{"formula": "VCo3(311)", "sg": "Pm-3m", "case": "5.2 Å film", "xc": "DFT (r2SCAN)", "remark": "doubtful: the reference from which the result counts may be unsound", "γ_surf [J/m^2]": 2.67}
{"formula": "Nb2SbO7F", "sg": "Cmmm", "xc": "hybrid DFT (HSE06)", "lattice parameter a [Å]": 6.422, "b-axis lattice constant [Å]": 10.70, "c-axis lattice parameter [Å]": 3.801, "ρ_calc [g/cm^3]": 5.577, "average distance from each atom to its closest neighbor [Å]": 1.955, "average nearest-neighbor distance around Nb (CN = 7) [Å]": 2.023}
{"formula": "Fe2Co5PtNi4", "sg": "P-1", "xc": "DFT-PBEsol", "formation energy from the elements [eV per atom]": -0.02}
{"formula": "MgZrZn2(110)", "sg": "P4/mmm", "case": "6.5 Å film", "xc": "r²SCAN+SOC", "near-Fermi-level density of states (DOS, window half-width ≈ 0.2 eV) [states/eV per atom]": 0.718}
{"formula": "Mg4AgGa5", "sg": "P4/mmm", "xc": "DFT-PBEsol", "frequency of the lowest Γ-point optical mode (negative values denote imaginary frequencies) [cm⁻¹]": 27.65}
{"formula": "SrCu2Se2", "sg": "P-3m1", "xc": "r²SCAN+D3(BJ)", "atomic volume [Å³ per atom]": 20.6}
{"formula": "AgOF(010)", "sg": "C2/m", "case": "9.6 Å film", "xc": "hybrid DFT (HSE06)", "computed energy band gap [eV]": 0.73}
{"formula": "TiAgAl3", "sg": "R3m", "case": "neutral interstitial Al (Al(i)), 35-atom cell, from the pure elements", "xc": "vdW-DF-cx", "remark": "doubtful: it includes the strain energy of another functional's geometry", "defect formation energy [eV]": 2.67}
{"formula": "Cs3LaI6", "sg": "P42/m", "case": "substitutional Cl on the I site (ClI) (5-fold site), 1 in 24", "xc": "SevenNet-l3i5+D3(BJ) (machine-learned potential)", "substitutional energy [eV]": -0.77}
{"formula": "Heusler HfNi2Ga", "xc": "DFT-PBEsol", "atomic volume [Å³ per atom]": 13.5, "experiment": "volume = 13.81 Å³/atom (diffraction)"}
{"formula": "FrNbF6", "sg": "R-3", "xc": "DFT (r2SCAN)", "GH [GPa]": 5.79, "aggregate Young's modulus Y (VRH) [GPa]": 15.38, "elastic tensor component C11 [GPa]": 32.28, "elastic tensor component C12 [GPa]": 10.58, "elastic tensor component C13 [GPa]": 3.81}
{"formula": "BaRhTeO6(11-20)", "sg": "P312", "case": "7.8 Å film", "xc": "DFT-PBEsol", "γ_surf [J/m^2]": 1.05}
{"formula": "ordered Ge0.6Si0.4", "sg": "I-4m2", "case": "substitutional Sn on the Si site (SnSi) (site 1 of 2), 1 in 20", "xc": "DFT (r2SCAN)", "substitutional energy [eV]": 0.30}
{"formula": "Na2BSO4F3", "sg": "P-1", "case": "substitutional N on the O site (NO) (site 2 of 4), 6.25% N", "xc": "r²SCAN+D3(BJ)", "computed largest gap near EF [eV]": 3.916, "computed highest occupied to lowest unoccupied eigenvalue gap [eV]": 1.881}
{"formula": "K2CdGeSe3S", "sg": "Cm", "xc": "hybrid DFT (HSE06)", "computed energy band gap [eV]": 3.03}
{"formula": "IrCo2Ga", "sg": "F-43m", "case": "(110) surface, 6.2 Å film", "xc": "HSE12s", "near-Fermi-level density of states (DOS, window half-width ≈ 0.2 eV) [states/eV per atom]": 0.256, "spin polarization P close to the Fermi level [%]": 11.31, "largest on-site spin moment [μ_B]": 2.572}
{"formula": "CaMg5AlIn", "sg": "C2/c", "xc": "DFT (r2SCAN)", "formation energy from the elements [eV per atom]": -0.13}
{"formula": "WSi", "case": "(101) thin film, about 11 Å thick, with Ge for the outermost Si", "xc": "DFT-PBEsol", "average distance from each atom to its closest neighbor [Å]": 2.564, "thickness between the outermost atoms [Å]": 10.37, "nearest-neighbour distance from a substitution site to the rest of the slab [Å]": 2.623}
{"formula": "tau-MnAl", "sg": "P4/mmm", "xc": "r²SCAN+SOC", "near-Fermi-level density of states (DOS, window half-width ≈ 0.4 eV) [states/eV per atom]": 0.524, "largest on-site spin moment [μ_B]": 2.797, "maximum magnitude of the site-projected orbital moment [μ_B]": 0.014, "experiment": "MnAl (τ, P4/mmm): ordered moment = 1.94 μB (for Mn)"}
{"formula": "PtPd3Ag2(001)", "sg": "P21/m", "case": "8.4 Å film", "xc": "EV93", "near-Fermi-level density of states (DOS, window half-width ≈ 0.2 eV) [states/eV per atom]": 1.109}
{"formula": "Sc2FeAu", "sg": "P4/mmm", "case": "neutral missing Fe atom (VFe), 32-atom cell", "xc": "DFT (r2SCAN)", "mean outward displacement of first-shell atoms from the defect site [Å]": -0.025, "largest atomic shift in the host crystal [Å]": 0.049}
{"formula": "alpha-quartz SiO2", "case": "substitutional vanadium on the Si site, 1 in 9", "xc": "M06-SX", "computed largest gap near EF [eV]": 3.772, "computed highest occupied to lowest unoccupied eigenvalue gap [eV]": 3.772, "net spin magnetisation per cell [μ_B]": 1, "largest on-site spin moment [μ_B]": 0.961, "experiment": "undoped SiO2 (quartz, P3121): band gap = 9.0 eV (approximate)"}
{"formula": "Co8Ni", "sg": "I4/mmm", "case": "neutral Ni-on-Co antisite defect (NiCo) (next to 10 Co and 2 Ni), 27-atom cell", "xc": "hybrid DFT (HSE06)", "remark": "doubtful: the cells may be in different spin or electronic states, so their differences needn't come from the stated change", "near-Fermi-level density of states (DOS, window half-width ≈ 0.4 eV) [states/eV per atom]": 0.260, "spin polarization P close to the Fermi level [%]": -36.54, "net spin magnetisation per cell [μ_B]": 47.12, "largest on-site spin moment [μ_B]": 2.100}
{"formula": "TiO2-II", "case": "substitutional Ba on the Ti site (BaTi), 1 in 16", "xc": "hybrid DFT (HSE06)", "computed largest gap near EF [eV]": 3.618, "computed highest occupied to lowest unoccupied eigenvalue gap [eV]": 3.618, "experiment": "TiO2 (Pbcn): band gap = 3.18 eV (powder, nanostructure, valence-loss EELS and UV-VIS diffuse reflectance)"}
{"formula": "fergusonite YNbO4", "case": "substitutional Sn on the Nb site (SnNb), 1 in 4", "xc": "r²SCAN+rVV10", "remark": "doubtful: it includes the strain energy of another functional's geometry", "substitutional energy [eV]": 6.72}
{"formula": "SrNi4Ga2", "sg": "I4/mcm", "case": "(101) surface, 10.5 Å film", "xc": "r²SCAN+rVV10", "work function φ [eV]": 3.46}
{"formula": "ScPd6Sn2", "sg": "P-62m", "case": "(10-10) surface, 6.5 Å film", "xc": "SCAN+rVV10", "remark": "doubtful", "near-Fermi-level density of states (DOS, window half-width ≈ 0.2 eV) [states/eV per atom]": 0.351}
{"formula": "Cd2Zn3S5", "sg": "Cm", "case": "(010) surface, 7.8 Å film", "xc": "DFT-PBEsol", "ionization energy [eV]": 6.03}
{"formula": "Sr6AuN", "sg": "C2/m", "case": "neutral missing Sr atom (VSr) (9-fold site), 32-atom cell, from the pure elements", "xc": "rev-vdW-DF2", "remark": "doubtful: it includes the strain energy of another functional's geometry", "defect formation energy [eV]": 1.38}
{"formula": "AuSn4(110)", "sg": "I41/a", "case": "6.6 Å film", "xc": "BEEF-vdW", "work function φ [eV]": 4.37}
{"formula": "Hf3P", "sg": "I-4", "xc": "r²SCAN+SOC", "computed energy band gap [eV]": 0.00}
{"formula": "RbLi2F3(100)", "sg": "I4/mmm", "case": "7.7 Å film", "xc": "WC", "electron affinity (EA) [eV]": 0.99}